Simulation summary

Crystal  Symmetry  Case  Functional  Result  expt.
VPb3  Pm-3n  -  SevenNet-l3i5 (machine-learned potential)  volume 27.1 Å³/atom  -
barium cadmium phosphide (BaCd₂P₂)  P3̄m1, No. 164  -  PBE+D3(BJ)  volume 25.4 Å³/atom  -
gallium antimonide (GaSb)  P4/mmm, No. 123  pressurized to 1.5 GPa  revPBE+SOC  computed band gap 0.00 eV  GaSb (zincblende, F-43m) at ambient pressure: band gap 0.81 eV (4 K)
hafnium zirconium oxide (Hf₂ZrO₆)  I4/mmm, No. 139  -  TASK  computed band gap 4.71 eV  -
Al₆P₅As  Pmm2, No. 25  -  PET-OMat-S (machine-learned potential)  volume 21.3 Å³/atom  -
lithium strontium tin sulfide (Li₂SrSnS₄)  I4̄2m, No. 121  pressurized to 1 GPa  PBEsol  computed smallest direct gap 2.402 eV  Li2SrSnS4 (tetragonal, I-42m) at ambient pressure: band gap 3.1 eV
magnesium lead selenide (Mg₂Pb₃Se₅)  I4/mmm, No. 139  uniaxial [100] strain of +0.8%  HSE03  computed smallest direct gap 1.028 eV  -
Co-Fe compound CoFe  Imma, No. 74  -  RPBE  net moment 2.07 μB/atom  CoFe (ordered CsCl type, Pm-3m): saturation moment per atom 2.5 μB (298 K, atomically ordered, approximate value)
Ta-Au-Li compound Ta₂AuLi  Pmmm, No. 47  -  MACE-MPA-0 (machine-learned potential)  energy of formation 0.18 eV/atom  -
Ag₂AsO₃F  C2/c, No. 15  uniaxial [100] strain of -3%  SevenNet-0 (machine-learned potential)  energy relative to the unstrained cell 1.032 meV/atom; uniaxial stress, positive in tension -0.673 GPa  -
CsCl-type rhodium aluminide  -  -  WC  density of states within about 0.2 eV of the Fermi level 0.271 states/eV per atom; mean Fermi velocity 5.673 10⁵ m/s  -
magnesium nickel fluoride (MgNiF₄)  Cmmm, No. 65  -  PET-OMat-S (machine-learned potential)  volume 11.4 Å³/atom  -